First-principles data

Task: estimate the r2SCAN result for CrN₂Ti in P3m1.
Answer: theoretical band gap 0.00 eV

Task: estimate the PBEsol result for PtSi₂Ti in Pmn2₁.
Answer: density 8.783 g/cm³, mean distance to the nearest neighbour 2.540 Å, lattice constant a 4.019 Å, lattice constant b 5.558 Å, lattice constant c 5.063 Å and mean distance from the Pt site to its 7 nearest neighbours 2.541 Å

Task: estimate the PBE result for Fe2CTe in Pmc21.
Answer: net magnetic moment 0.27 μB/atom

Task: estimate the MACE-MPA-0 (machine-learned potential) result for FeLaMn in Imma.
Answer: lowest optical phonon at the zone centre (negative if imaginary) 58.62 cm⁻¹

Task: estimate the PBE result for AgCl₂Cu in P3m1 (+2.4% biaxial strain parallel to (0001)).
Answer: strain normal to the (0001) plane -2.342 %

Task: estimate the PBEsol result for Au₂HgSnTe₄ in I4̄2m (at 1 gigapascals).
Answer: volume 31.9 Å³/atom

Q: What does PBE give for hexagonal close-packed Re?
A: The volume is 14.9 Å³/atom.
In experiments on Re (P63/mmc), the volume is 14.71 Å³/atom (diffraction).

Q: What does r2SCAN give for HfP2S6 in Fdd2 (remark: doubtful)?
A: The mean electron effective mass is 1.84 m_e.

Task: estimate the PBEsol result for HfVTi2O8 in Cmm2 (-0.5% biaxial strain in the (100) plane).
Answer: longest distance from Hf to its first shell of neighbours 2.067 Å and strain normal to the (100) plane 0.218 %

Task: estimate the rev-vdW-DF2 result for Sc2Ge2Te5 in P-3m1 (+1.5% biaxial strain in the (0001) plane).
Answer: energy relative to the unstrained cell 3.116 meV/atom and mean in-plane stress, positive in tension 1.180 GPa

Task: estimate the PBE+D3(BJ) result for ordered In₀.₇₅Ga₀.₂₅Se in P3m1 (uniaxially strained by +2.4% along [11̄00], zero transverse strain).
Answer: energy relative to the unstrained cell 3.290 meV/atom and uniaxial stress, positive in tension 1.533 GPa

Task: estimate the optB88-vdW result for AlGaIn₂Sb₄ in Pm.
Answer: volume 33.5 Å³/atom

Task: estimate the PBEsol result for B₂CS in R3m (at 3 gigapascals).
Answer: volume 8.7 Å³/atom

Q: What does rev-vdW-DF2 give for CrPS4 in C2/m (no spin)?
A: The volume is 17.4 Å³/atom.
When CrPS4 (C2) is measured, the volume is 20.16 Å³/atom (diffraction).

Task: estimate the PET-OMat-S (machine-learned potential) result for Fe2Pt3Ni3 in P4mm (+2% biaxial strain in the (001) plane, other dimensions held).
Answer: energy relative to the unstrained cell 13.05 meV/atom and mean in-plane stress, positive in tension 7.799 GPa

Task: estimate the MACE-MPA-0 (machine-learned potential) result for BaBi₂Co₂O in P4/mmm (-2.25% biaxial strain parallel to (001)).
Answer: energy relative to the unstrained cell 7.434 meV/atom and mean in-plane stress, positive in tension -2.121 GPa

Q: What does SCAN give for ordered Sn₀.₅Ge₀.₅O in Imma (remark: doubtful: it includes the strain energy of another functional's geometry)?
A: The energy relative to the P4/nmm order is -12.96 meV/atom.

Task: estimate the rev-vdW-DF2 result for ordered HgSe₀.₅Te₀.₅ in R3m.
Answer: elastic constant C44 8.97 GPa, Poisson's ratio (Hill average) 0.376, longitudinal speed of sound in a polycrystal 2.672 km/s, transverse speed of sound in a polycrystal 1.191 km/s and elastic Debye temperature 123.8 K

Task: estimate the r²SCANh result for Be₄MgSSe₄ in Imm2.
Answer: theoretical band gap 3.46 eV

Q: What does optB88-vdW give for double perovskite Cs2AgInBr6 in Fm-3m (remark: doubtful: the gap is so narrow that the bands may be crossed or inverted)?
A: The theoretical smallest direct gap is 0.083 eV.
Experiment gives it an optical gap of 2.36 eV (powder, diffuse reflectance).

Task: estimate the PBEsol result for α-VSO5 in P4/n (spins ferromagnetic).
Answer: lattice constant a 6.250 Å, lattice constant c 4.037 Å, density 3.433 g/cm³ and mean distance to the nearest neighbour 1.516 Å
In the lab, VSO5 (α, P4/n) shows a density of 3.36 g/cm³ (powder, X-ray density). In the lab, VSO5 (P4/n) shows a = 6.261, c = 4.101 Å (diffraction).

Task: estimate the r2SCAN result for ordered W₀.₇₅Mo₀.₂₅Si₂ in P2/m.
Answer: shortest distance from Mo to its first shell of neighbours 2.607 Å and longest distance from Mo to its first shell of neighbours 2.615 Å

Task: estimate the HSE06 result for MgCd2S2Se in P3m1.
Answer: theoretical smallest direct gap 2.428 eV

Q: What does GW (G0W0@PBE) give for ordered WS₁.₂₅Se₀.₇₅ in Pm (+2% biaxial strain parallel to (001))?
A: The theoretical band gap is 1.10 eV.